Calculated properties

1. CaMgTa2N4 in I-4m2, No. 119: PET-OMat-S (machine-learned potential) shear modulus (Hill average) 138.2 GPa, Young's modulus (Hill average) 341.9 GPa, elastic constant C11 474.1 GPa, elastic constant C12 108.2 GPa, elastic constant C13 91.75 GPa, elastic constant C33 420.9 GPa
2. AgTe in F-43m: PBE density 6.167 g/cm³, mean distance to the nearest neighbour 2.741 Å, lattice constant a 6.330 Å, shortest distance from Ag to another atom 2.741 Å; vs measured: AgTe (empressite, Pnma): density = 7.51 g/cm³ (natural massive mineral)
3. Al2NP in R3m, +0.5% uniaxial strain along [11-20]: PBE+D3(BJ) lattice constant c 17.35 Å, density 2.761 g/cm³, mean distance to the nearest neighbour 2.023 Å, shortest distance from Al to its first shell of neighbours 1.899 Å, longest distance from Al to its first shell of neighbours 2.058 Å, mean transverse strain -0.153 %
4. cubic barium chloride, uniaxial strain ∥ [001]: +1%: WC (remark: doubtful) mean electron mass 0.94 m_e
5. Ag3CuPd2Sn2 in Amm2, on the lattice of Ag3CuNi2Sn2: PBE calculated band gap 0.00 eV
6. AlBP2 in P3m1, No. 156, +2% (0001) biaxial strain: LDA mean electron mass 0.41 m_e
7. In4Ga3Sb7 in R3m, No. 160, R3m chemical order, 29% hetero-pairs: PBEsol lattice constant a 4.492 Å, lattice constant c 77.03 Å, density 5.629 g/cm³, mean distance to the nearest neighbour 2.719 Å
8. Pb2SeTe in P-4m2, No. 115: PBEsol energy of formation -0.18 eV/atom
9. TaRhTe4, ultrathin sheet: r2SCAN work function 4.60 eV
10. HfW2VN2 in P4mm: r2SCAN density of states within about 0.2 eV of the Fermi level 0.400 states/eV per atom
11. Si2CGe in R3m, No. 160: PBEsol density of states within about 0.2 eV of the Fermi level 0.193 states/eV per atom
12. Sn3GeSe8 in P2/m, No. 10: PBE+D3(BJ) energy of formation -0.30 eV/atom
13. VTaC2 in R-3m, No. 166, uniaxial strain ∥ [0001]: +1.5%: PBE density of states within about 0.2 eV of the Fermi level 0.416 states/eV per atom, mean Fermi velocity 4.793 10⁵ m/s, energy relative to the unstrained cell 3.358 meV/atom, uniaxial stress, positive in tension 7.106 GPa
14. Ca2AsCl in P3m1: PBE+D3 energy of formation -1.79 eV/atom
15. CoPt3Ge4 in Pm, No. 6: PBE shortest distance from Pt to its first shell of neighbours 2.423 Å, longest distance from Pt to its first shell of neighbours 3.021 Å
16. Ru2Co3Ni3 in P4mm, No. 99: SevenNet-0 (machine-learned potential) volume 11.5 Å³/atom
17. NaCl-type strontium telluride, +0.8% (001) biaxial strain: MACE-MPA-0 (machine-learned potential) energy relative to the unstrained cell 1.295 meV/atom, mean in-plane stress, positive in tension 0.671 GPa
18. PbAl2ZrO6 in I-42m, No. 121: PBE density 6.994 g/cm³, mean distance to the nearest neighbour 2.013 Å, lattice constant a 5.287 Å, lattice constant c 7.617 Å, mean distance from the Pb site to its 20 nearest neighbours 2.921 Å
19. Ir3Ga in Pm-3m, No. 221: PBEsol bulk modulus 309 GPa
20. PbFe2ZrO6 in R3, -1% uniaxial strain along [0001]: PBE net moment 0.00 μB/atom
21. Tb4Fe7Ge6 in Im-3m, No. 229: PBE lattice constant a 8.243 Å
22. VSn3S7Se in P3m1, +2% biaxial strain in the (0001) plane: HSE06 largest spin moment on one atom 1.268 μB
23. CsCl-type MnHg in Pm-3m, No. 221: PBE volume 18.1 Å³/atom; vs measured: volume = 18.21 Å³/atom (diffraction)
24. vanadium dioxide (VO2) in I4/mmm, No. 139, ferromagnetic configuration: PBE (remark: doubtful: it includes the strain energy of another functional's geometry) energy of formation -2.37 eV/atom; vs measured: V2O4 (P21/c): formation enthalpy = -342 kcal/mol, or -2.47 eV/atom (298 K)
25. Al7P2As5 in R3m, No. 160: PBEsol energy of formation -0.47 eV/atom
26. Bi2Se in P-3m1: PBE+D3(BJ) lattice constant a 4.175 Å, lattice constant c 24.05 Å, density 9.091 g/cm³, mean distance to the nearest neighbour 3.019 Å, shortest distance from Se to its first shell of neighbours 2.937 Å, longest distance from Se to its first shell of neighbours 3.233 Å
27. SrMgOS in R3m, at 8 GPa: PBE change in volume -9.150 %
28. HfTi3O8 in P2, No. 3: MACE-MPA-0 (machine-learned potential) volume 11.0 Å³/atom
29. hafnium silicate (HfSiO4) in Cmmm, No. 65, shear strain of +1.5% between the [010] and [100] directions: SCAN hole mass (harmonic mean over directions) 1.677 m_e, energy relative to the unstrained cell 0.550 meV/atom, shear stress 1.166 GPa
30. CaMgSeTe in R3m, No. 160: PBE (remark: without LO-TO splitting) top optical phonon 257 cm-1
31. Nb3Zr2N5 in R-3m: MACE-MPA-0 (machine-learned potential) elastic constant C44 143.2 GPa, Poisson's ratio (Hill average) 0.366, longitudinal speed of sound in a polycrystal 7.308 km/s, transverse speed of sound in a polycrystal 3.362 km/s, elastic Debye temperature 499.9 K
32. Ni in Fm-3m: LDA bulk modulus 265 GPa; vs measured: bulk modulus = 186 GPa (isothermal)